DFT-HSE06 predicts that zincblende tin carbide in F-43m, cubic (at 8 GPa) has a calculated smallest direct gap of 1.826 eV.
DFT-PBE gives PbCaZr2O6 in P4/mmm, tetragonal a volumetric mass density of 6.066 g/cm3, a mean NN distance of 2.240 Å, a unit cell dimension a of 4.158 Å, a unit cell dimension c of 8.325 Å and an average distance from the Zr site to its 6 nearest neighbors of 2.080 Å.
DFT-PBE gives BaPbSr2Hf4O12 in I4/mmm (remark: doubtful) a directional harmonic mean hole mass ⟨1/mh*⟩⁻¹ of 1.433 m0.
DFT (LDA) gives PHF2 in P212121 a V/N of 10.8 Å³ per atom.
BLYP predicts that MgNiFe4O8 in R3m (-2.4% biaxial strain in the (0001) plane) (remark: not the ground state) has a DOS within ~0.4 eV of EF of 0.980 states/eV per atom, a spin polarization around the Fermi energy of -3.96 % and a maximum atom-resolved spin moment of 3.696 μ_B.
DFT-r2SCAN predicts that La2MgIn9 in P-3m1, trigonal (+3% biaxial strain in the (0001) plane) has a V/N of 27.4 Å³ per atom.
DFT (LDA) predicts that sodium sulphate-V (remark: doubtful) has a directional harmonic mean hole mass ⟨1/mh*⟩⁻¹ of 3.904 m0.
DFT (LDA) gives CdSnS2 in P4mm, tetragonal (at 1 GPa) a DOS within ~0.2 eV of EF of 0.208 states/eV per atom and a mean Fermi velocity ⟨vF⟩ of 4.033 10⁵ m/s.
DFT-PBEsol predicts that L10 NiFe has a magnetic moment per atom of 1.60 μ_B/atom. When Fe0.5Ni0.5 (alloy, Fm-3m) is measured, the saturation moment per atom is 1.65 μB (magnetisation).
DFT-PBEsol gives ZrTa2C3 in P21/m, monoclinic (-1% uniaxial strain along [001]) a DOS within ~0.4 eV of EF of 0.283 states/eV per atom, a strain energy per atom of 1.611 meV per atom and a uniaxial stress σ (positive in tension) of -4.514 GPa.
rev-vdW-DF2 gives sulphur in P3221, trigonal (-0.75% biaxial strain in the (0001) plane) (remark: without LO-TO splitting) a highest-frequency Γ mode without LO–TO splitting of 478 cm-1. Experiment gives unstrained S (orthorhombic (rhombic), Fddd) a highest zone-centre phonon of 477 cm⁻¹ (100 K, Raman-active Ag internal mode, Raman scattering).
EAM (force field) gives Ta2MoCo9 in R-3m, rhombohedral (+0.8% uniaxial strain along [0001]) a strain energy per atom of 0.603 meV per atom and a uniaxial stress σ (positive in tension) of 2.001 GPa.